Calculated properties

## PbHfH6 (space group R-3m), on the lattice of BaHfH6
PW91 results
calculated energy band gap: 0.0 eV

## LaYH6O6 (space group P-6, hexagonal)
HSE06@PBE results
calculated energy band gap: 5.5 eV

## ordered YIn0.5Ga2.5 (space group I4/mmm, tetragonal)
PBE results
calculated energy band gap: 0.0 eV

## InGa2As3 (space group Imm2), on the lattice of InGa2P3
LAK results
calculated energy band gap: 1.6 eV

## ordered AgSbS1.5Te1.5 (space group Cm, monoclinic), cell parameters taken from Ag2P2S3Te3
PBEsol results
calculated energy band gap: 0.0 eV

## ordered Ge0.25Si0.75 (space group P-4m2, tetragonal), (001) plane strained biaxially by -4.5%, remaining dimensions unchanged
PBE results
calculated energy band gap: 0.0 eV

## ordered GaSe0.5S0.5 (space group P63mc, hexagonal)
r2SCAN+D3(BJ) results
calculated energy band gap: 1.7 eV

## half-Heusler YPtBi
r²SCAN results
calculated energy band gap: 0.0 eV

## α-quartz SiO2
LDA results
calculated energy band gap: 5.5 eV
experiment: band gap 9.0 eV (quartz, approximate)

## cubic CsO4Cl, uniaxial [110] strain of -0.5%
HSE06@PBE results
calculated energy band gap: 7.2 eV

## ordered Al0.5In0.5GaO3 (space group P-3m1, trigonal)
GW (G0W0 from PBE) results
calculated energy band gap: 3.5 eV

## ScCu2InO4 (space group P-3m1, trigonal), (0001) plane strained biaxially by +2%, remaining dimensions unchanged
WC results
calculated energy band gap: 0.6 eV

## MgGeN2 (space group P3m1, trigonal), biaxial ε∥ = +1%, (0001) plane
GW (G0W0 from PBE) results
calculated energy band gap: 1.1 eV
experiment: MgGeN2 (Pna21): band gap 4.28 eV (film, optical transmittance)

## TiWC2 (space group R-3m)
LDA (VWN) results
calculated energy band gap: 0.0 eV

## LaYGeI2, freestanding sheet, in-plane strain: +1.5%, biaxial
HSE06@PBE results
calculated energy band gap: 0.9 eV

## ZrS2, sheet, -2% biaxial strain in its plane
HSE06@PBE results
calculated energy band gap: 1.9 eV